| Crystal | Space group | Functional | Volume per atom [A^3/atom] | experiment |
|---|---|---|---|---|
| Ge1 Nb1 | P2₁3 | r2SCAN+SOC | 16.9 | - |
| Cd3 S1 Te2 | P3m1 | r2SCAN+D3(BJ)-ATM | 31.3 | - |
| Co1 Ge1 Ir1 Si3 | Cm | DFT (PBEsol) | 14.3 | - |
| SrCaZr2O6 | Pmn21 | PET-MAD-S 1.6 (machine-learned potential) | 13.4 | - |
| Ag3 Cu2 | P4/mmm | DFT (PBEsol) | 14.5 | - |
| C1 Pb1 Ti2 | C2/m | PET-MAD-S 1.6 (machine-learned potential) | 15.7 | - |
| CaZnSe2 | Cmmm | DFT (PBEsol) | 29.6 | - |
| S2 Y1 | P1̄ | DFT (r2SCAN) | 23.0 | - |
| Sn2 Sr1 Te3 | P3̄m1 | PET-OMat-S (machine-learned potential) | 34.9 | - |
| Cl12 Cs2 Ta1 V1 | P2/m | MACE-MPA-0 (machine-learned potential) | 35.0 | - |
| In1 Si1 Te3 | P3̄1m | vdW-DF2 | 36.0 | - |
| rutile TiO₂ | - | DFT (PBEsol) | 10.4 | volume 10.40 Å³/atom (diffraction) |